First-principles data

orthorhombic BeSiN2 (uniaxial strain ε = -1.6% along [010]) was studied in DFT-PBEsol, where its V/N equals 8 Å³ per atom. When unstrained BeSiN2 (Pna21) is measured, the volume is 8.36 Å³/atom (diffraction).
Within DFT-r2SCAN, UCa2As2O10 (space group C2/m) is found to have a V/N of 14 Å³ per atom.
YAg2NaCl6 (space group R3) was studied in DFT-PBEsol, where its V/N equals 24 Å³ per atom.
Within DFT-r2SCAN, Ni2ScB2C (space group I4/mmm) is found to have a V/N of 10 Å³ per atom.
AlAuLa (space group P-6m2) was studied in DFT-PBEsol, where its V/N equals 23 Å³ per atom.
CrPt7 (space group I4/mmm) (+1.5% uniaxial strain along [001]) was studied in DFT-r2SCAN, where its V/N equals 15 Å³ per atom.
Within DFT-HSE06, Cs2Ge2Se5 (space group P21/c) is found to have a V/N of 40 Å³ per atom.
Ti2Ba3O7 (space group Imm2) was studied in SG4, where its V/N equals 14 Å³ per atom.